First-principles data

HSEsol gives the Dy-Pt-Bi compound DyPtBi in F$\bar{4}$3m, no. 216 a maximum local spin moment of 4.975 Bohr magnetons.
r2SCAN gives YLu3Ni4Sb4 in P-43m (at 12 GPa) (remark: without LO-TO splitting) a highest-frequency Γ mode without LO–TO splitting of 255 1/cm.
PBE predicts that gallium aluminum antimonide (Ga$_{3}$Al$_{2}$Sb$_{5}$) in R3m, no. 160 (uniaxial strain ∥ [11$\bar{2}$0]: +3%) has an atomic volume of 31 Å³ per atom.
CHGNet 0.3.0 (machine-learned potential) gives Zr$_{2}$GeSiO$_{8}$ in I$\bar{4}$, no. 82 an atomic volume of 11 Å³ per atom.
rev-vdW-DF2 gives Sn2SSe in Pmn21 (+1% biaxial strain in the (010) plane) an energy difference ΔE with respect to the unstrained lattice of 1.098 meV per atom and an average of the two in-plane principal stresses (tension taken as positive) of 0.795 GPa.
PBE0+D3(BJ) gives Cu$_{2}$Ti$_{3}$TeP$_{6}$O$_{24}$ in R3, no. 146 ((0001) biaxial strain, ε$_{∥}$ = +3%, ε$_{⊥}$ = 0) a theoretical lowest direct band-gap energy E$_{dir}$ of 3.122 eV.
SevenNet-0 (machine-learned potential) predicts that lanthanum oxyiodide (LaOI) in P4/nmm, no. 129 has a formation energy of -2.9 eV/atom.
vdW-DF-C09 gives the Ti-Ta-Co-Cu compound TiTaCo$_{8}$Cu$_{2}$ in R3m, no. 160 (uniaxial strain ∥ [0001]: -2%) a theoretical band-gap energy of 0.0 eV.
PBE gives P3-type NaVS$_{2}$ an a of 3.570 Å, a unit-cell edge length c of 20.02 Å, a volumetric mass density of 3.112 g cm⁻³, a ⟨d$_{NN}$⟩ of 2.556 Å and a d$_{min}$(V–any atom) of 2.459 Å. Measurements on it find a = 3.346, c = 21.02 Å (diffraction).
PBE+D3(BJ) predicts that WMo2ReS8 in #156 has an electronic density of states near the Fermi level (within about 0.4 eV) of 0.257 states/eV per atom, a spin polarization near the Fermi level of 7.70 % and a maximum local spin moment of 0.174 Bohr magnetons.
PET-OMAD-S (machine-learned potential) predicts that the Nb-W-Mo compound Nb$_{2}$WMo$_{2}$ in R$\bar{3}$m, no. 166 has a C$_{44}$ of 87.87 GPa, a Poisson's ratio ν$_{H}$ in the Hill approximation of 0.345, a longitudinal wave velocity of the polycrystalline aggregate of 5.281 km/s, a transverse elastic wave velocity in the polycrystal of 2.568 km/s and a Debye characteristic temperature from elastic data of 339.4 K.
PBEsol gives cubic perovskite potassium nickel trifluoride (remark: not the ground state) a net spin moment of 0.4 Bohr magnetons per atom.
PBE predicts that Sr$_{2}$MgB$_{2}$O$_{6}$ in C2/m, no. 12 has a shortest O–neighbor distance in the first coordination shell of 1.382 Å and a largest O–ligand distance in the first coordination shell of 1.398 Å.
PBE+D3(BJ) gives Sr2NI in R-3m a formation energy of -1.3 eV/atom.
GFN1-xTB (tight binding) predicts that cobalt nickel silicide (CoNi$_{2}$Si$_{6}$) in Immm, no. 71 (+2.25% isotropic strain within the (001) plane) has an energy difference ΔE with respect to the unstrained lattice of 6.111 meV per atom and an average of the two in-plane principal stresses (tension taken as positive) of 2.550 GPa.
PBE predicts that magnesium bismuth hydride (Mg$_{3}$BiH$_{3}$) in Pm$\bar{3}$m, no. 221 has an atomic volume of 22 Å³ per atom.
HSE06@PBE gives CdMg3O4 in P3m1 (+1.8% shear strain between [0001] and [11-20]) a theoretical band-gap energy of 2.6 eV.
PBE+D3(BJ) gives Fe$_{4}$STe$_{3}$ in Pmm2, no. 25 a formation energy of -0.2 eV/atom.
HSE06@PBE predicts that strontium aluminum zirconium oxide (SrAl$_{2}$ZrO$_{6}$) in R32, no. 155 has a theoretical band-gap energy of 5.5 eV.
PBE gives GST-225 (Ge$_{2}$Sb$_{2}$Te$_{5}$) in Cm, no. 8 (-1% isotropic strain within the (001) plane) a largest Sb–ligand distance in the first coordination shell of 3.326 Å and an out-of-plane strain normal to (001) of 0.393 %.
PET-OMat-S (machine-learned potential) gives zirconium nitride (Zr$_{8}$N$_{5}$) in P$\bar{4}$m2, no. 115 an atomic volume of 15 Å³ per atom.
PBE+D3(BJ) predicts that W$_{2}$Se$_{3}$Te in P3m1, no. 156 (+1% isotropic strain within the (0001) plane) has an out-of-plane strain normal to (0001) of -0.399 %.
PBEsol gives magnesium sulfide (MgS$_{2}$) in R$\bar{3}$m, no. 166 (applied [0001]–[1$\bar{1}$00] shear of +4.5%) (remark: doubtful) a static dielectric constant κ of 9.
revPBE predicts that rock-salt NaCl in Fm$\bar{3}$m, no. 225 (2 GPa) has a theoretical lowest direct band-gap energy E$_{dir}$ of 5.392 eV. In experiments on NaCl (NaCl structure, Fm-3m) at ambient pressure, the band gap is 8.5 eV (approximate value).